As measured, GeS (Pnma) has a cohesive energy of 715 kJ/mol (heats of formation). As measured, GeS (amorphous) has a density of 3.31 g/cm³ (freshly precipitated powder). When GeS (germanium monosulfide) (P4/m, no. 83) is calculated with r2SCAN+rVV10, the formation energy relative to the convex hull is 105 meV/atom, the atomization energy per atom is 3.76 eV per atom and the mass density is 3.47 g/cm3.

When Al2SbTe4 (P4/nnc) is calculated with r2SCAN+rVV10, the atomic volume is 32.7 Å3/atom.

When BaMg2IrAl (P4/mmm, no. 123) is calculated with DFT (r2SCAN), the Mg quadrupolar coupling constant CQ (absolute value) is 23.6 MHz, the highest pure quadrupole resonance frequency of magnesium is 7.02 MHz, the electric field gradient Vzz at Al is -7.19 ×10²¹ V/m², the quadrupole asymmetry parameter for aluminum is 0.00, the Al quadrupolar coupling constant CQ (absolute value) is 25.5 MHz and the highest pure quadrupole resonance frequency of aluminum is 7.64 MHz.

We ran r2SCAN+rVV10 on C26H36N2O4 (P-1, no. 2) and found that its mass density is 1.32 g/cm3.

We ran DFT (r2SCAN) on NbPd2Au2 (C2/m, no. 12) and found that its average Nb Bader charge is 1.57 e, its average Pd Bader charge is -0.30 e and its average Au Bader charge is -0.49 e.

When C12H28O4P2PtS4 (P-1, no. 2) is calculated with r2SCAN+rVV10, the occupation n_5d per Pt atom is 8.7, the occupied Pt 5d band center relative to the valence band maximum is -1.97 eV, the occupation n_1s per H atom is 0.7, the occupied H 1s band center relative to the valence band maximum is -5.43 eV, the occupation n_2p per C atom is 3.0 and the occupied C 2p band center relative to the valence band maximum is -5.45 eV.

Experiment gives Rb2CoF6 (Fm-3m) a volume of 16.82 Å³/atom (diffraction). When Rb2CoF6 (Fm-3m, no. 225) is calculated with r2SCAN+U, the atomic volume is 16.6 Å3/atom.

We ran DFT (r2SCAN) on Ca2RuO4 (dicalcium ruthenate) (Cmce, no. 64) and found that its occupation n_4d per Ru atom is 5.9, its centre of gravity of the occupied Ru 4d states with respect to the Fermi energy is -4.05 eV, its occupation n_2p per O atom is 5.1 and its centre of gravity of the occupied O 2p states with respect to the Fermi energy is -4.13 eV.

When SiNCl (Pca2_1, no. 29) is calculated with r2SCAN+rVV10, the effective mass of electrons is 0.78 m0.

When Rb2Bi(ClO4)5 (P-1, no. 2) is calculated with DFT (r2SCAN), the elastic stiffness C45 is 1.9 GPa, the elastic stiffness C46 is -0.9 GPa and the elastic stiffness C56 is 0.6 GPa.

When Hf4AuAlC2 (P-6m2, no. 187) is calculated with DFT (r2SCAN), the unscreened free-electron (Drude) plasma energy is 4.13 eV, the minimum Drude plasma frequency over polarization directions is 2.53 eV, the lowest-energy plasmon is 16.54 eV, the solar absorptivity of the opaque material is 47 %, the luminous transmittance T_lum for a 10 nm thin film is 34 % and the width of the photon-energy range with hyperbolic dispersion is 0.00 eV.

When Ni2Pd3Zn (Cmmm, no. 65) is calculated with DFT (r2SCAN), the spontaneous magnetization is 0.33 T and the spin polarisation at the Fermi level is -68 %.